First-principles data

Task: estimate the MS-B86bl result for ordered LiAl0.5Ga0.5Se2 (P-42m, no. 111) (remark: doubtful: it includes the strain energy of another functional's geometry).
Answer: energy of mixing from LiGaSe2 and LiAlSe2 in the P-4m2 structure 0.478 meV/atom

Q: What does DFT-r2SCAN give for ordered InAs0.25Sb0.75(010) (C2/m, no. 12) (4.2 Å thick) (remark: doubtful)?
A: The density of states within about 0.2 eV of the Fermi level is 0.308 states/eV per atom.

Task: estimate the optB86b-vdW result for MgCoPd6 (P4/mmm, no. 123).
Answer: density of states within about 0.4 eV of the Fermi level 1.109 states/eV per atom, spin polarisation near the Fermi level -33.14 % and largest spin moment on one atom 1.981 μB

Task: estimate the PET-OMAD-S (machine-learned potential) result for Sc2Au2Zn3 (C2/m, no. 12).
Answer: volume 17.2 Å³/atom

Q: What does DFT-r2SCAN give for a neutral N vacancy (site 3 of 6) in InGa2Al5N8 (Pmm2) (32-atom cell)?
A: The theoretical widest gap near the Fermi level is 2.102 eV and the theoretical gap between filled and empty levels is 0.000 eV.

Q: What does DFT-r2SCAN give for Hf substituting for La (site 1 of 2) in La4MnOSe6 (P63mc) (1 in 8)?
A: The lattice constant a is 9.865 Å, the lattice constant c is 6.888 Å, the mean distance from the doped site to its nearest neighbour is 1.976 Å and the change in volume per atom is -2.002 %.

Q: What does DFT-PBEsol give for Zn2Cr3O8 (C2/m)?
A: The net magnetic moment is 0.46 μB/atom.

Q: What does r2SCAN+rVV10 give for the point defect P_O (4-fold site) in La2MoO6 (I41/acd, no. 142) (1 of 24 replaced)?
A: The theoretical widest gap near the Fermi level is 1.059 eV and the theoretical gap between filled and empty levels is 0.000 eV.
Experiment gives La2MoO6 (I41/acd) an optical gap of 3.65 eV (at an unstated temperature, by reflection spectroscopy, on a powder).